r2SCAN gives the Os2U (10-10) surface (space group P63/mmc) (9.3 Å thick film) an electronic DOS in a window of about ±0.2 eV centered on the Fermi energy of 1.858 states/eV per atom. HSE06 gives ErPt (space group Pnma) an electronic DOS in a window of about ±0.2 eV centered on the Fermi energy of 0.473 states/eV per atom, a DOS spin polarization near EF of 6.43 % and a maximum local spin moment of 3.038 μ_B. Experimentally, it has an ordered moment of 8.1 μB (polycrystal, for Er, 4.2 K, neutron diffraction). PBEsol gives the SnZr8 (110) surface (space group I4/mmm) (13.6 Å thick film) an electronic DOS in a window of about ±0.2 eV centered on the Fermi energy of 1.568 states/eV per atom. PBEsol gives the (100) surface of NiNbO4 (space group C2/m) (11.4 Å film) an electronic DOS in a window of about ±0.2 eV centered on the Fermi energy of 0.259 states/eV per atom, a DOS spin polarization near EF of 3.62 % and a maximum local spin moment of 1.054 μ_B. WC gives Nb (space group Fd-3m) an electronic DOS in a window of about ±0.2 eV centered on the Fermi energy of 1.048 states/eV per atom. SOGGA predicts that the CrN (100) surface (space group I4/m) (11.2 Å thick film) has an electronic DOS in a window of about ±0.2 eV centered on the Fermi energy of 0.640 states/eV per atom, a DOS spin polarization near EF of -2.40 % and a maximum local spin moment of 2.019 μ_B. HSE06 gives Ta3Nb4Mn (space group P4/mmm) (remark: doubtful: the cells may be in different spin or electronic states, so their differences needn't come from the stated change) an electronic DOS in a window of about ±0.2 eV centered on the Fermi energy of 0.911 states/eV per atom. HSE06 gives the Al2CuPd6 (001) surface (space group Fmmm) (18.2 Å thick film) an electronic DOS in a window of about ±0.2 eV centered on the Fermi energy of 0.216 states/eV per atom.